According to PBEsol, InAl5N6 (Cm) (remark: doubtful) has a hole effective mass m$_{h}$* harmonically averaged over directions of 0.968 m0.
According to LDA, ordered Sn$_{0.2}$Si$_{0.8}$C (R3m) (biaxially strained by +2% in the (10$\bar{1}$0) plane, cell otherwise fixed) (remark: doubtful: the gap is so narrow that the bands may be inverted) has a hole effective mass m$_{h}$* harmonically averaged over directions of 0.578 m0.
According to MACE-MPA-0 (machine-learned potential), SnGe4Si (P3m1) (-2.25% biaxial strain in the (11-20) plane) has an average volume per atom of 24.0 A^3/atom.
At the r²SCAN level, Ag$_{2}$CuSn (Pmn2$_{1}$) ((001) biaxial strain, ε = -1%) shows an average volume per atom of 17.2 A^3/atom.
At the PBE+D3 level, GeSi4C5 (P3m1) shows a m$_{e}$* of 0.34 m0.
According to GW (G0W0@LDA), CsCl-type potassium iodide ((110) biaxial strain, ε = +0.8%) has a calculated smallest valence-to-conduction band gap at the same k-point of 5.588 eV. Experiment gives unstrained KI (Fm-3m) a band gap of 6.3 eV.
According to MACE-MPA-0 (machine-learned potential), Hf$_{3}$Zr$_{2}$CN$_{4}$ (Immm) ((001) biaxial strain, ε = +3.6%) has an average volume per atom of 12.6 A^3/atom.
At the PET-MAD-S 1.6 (machine-learned potential) level, K$_{2}$WF$_{4}$Cl$_{2}$ (P4/mmm) (remark: doubtful: it relaxed to a cell whose proportions differ from the given one's by over 8%) shows an average volume per atom of 20.8 A^3/atom.
According to PBE, ordered Ge$_{0.25}$Si$_{0.75}$ (Pmm2) (at 4 GPa) has a calculated E$_{g}$ of 0.38 eV.
At the PBEsol level, CaCu$_{5}$ (P6/mmm) (biaxially strained by +1% in the (11$\bar{2}$0) plane, cell otherwise fixed) shows an average nearest-neighbour interatomic distance of 2.549 Å, a shortest bond length from Cu to its first coordination sphere of 2.477 Å and a first-shell Cu bond distance (max.) of 2.524 Å.
According to r2SCAN+rVV10, BP (R3m) has a Hill shear modulus of 46.52 GPa, a modulus of elasticity (Hill average) of 114.3 GPa, an elastic modulus C$_{11}$ of 413.4 GPa, an elastic modulus C$_{12}$ of 108.7 GPa and an elastic modulus C$_{13}$ of -0.99 GPa. In experiments on BP (F-43m), the shear modulus is 136 GPa and the Young's modulus is 324 GPa.
At the LDA level, hexagonal gallium(II) sulfide ((0001) biaxial strain, ε = -0.75%) shows an average volume per atom of 20.4 A^3/atom. Experiment gives unstrained GaS (P63/mmc) a volume of 21.57 Å³/atom (diffraction).